Simulation summary

[r2SCAN meta-GGA] V3O4 (I4/mmm, tetragonal): K0 = 197 GPa
[r²SCAN+rVV10] rocksalt GeSe: K0 = 65 GPa; vs expt.: GeSe (Pnma): bulk modulus 37.9 GPa